Benchmark for KSmS2 (R-3m)

### Volume
| source | value | notes |
|---|---|---|
| PBEsol | 26.27 Å³/atom | calculated |
| SCAN+rVV10 | 26.67 Å³/atom | calculated |
| r2SCAN+rVV10 | 26.62 Å³/atom | calculated |
| MACE-MPA-0 (machine-learned potential) | 27.51 Å³/atom | calculated |
| PBE | 27.44 Å³/atom | calculated |
| r2SCAN | 27.09 Å³/atom | calculated |
| HSE06 | 27.09 Å³/atom | calculated |
| experiment | 26.78 Å³/atom | 293 K, diffraction |

### Lattice constant a
| source | value | notes |
|---|---|---|
| PBEsol | 4.108 Å | calculated |
| experiment | 4.117 Å | single crystal, single-crystal X-ray diffraction |
| experiment | 4.107 Å | α-NaFeO2 type, X-ray diffraction |

### Lattice constant c
| source | value | notes |
|---|---|---|
| PBEsol | 21.57 Å | calculated |
| experiment | 21.888 Å | 293 K, diffraction |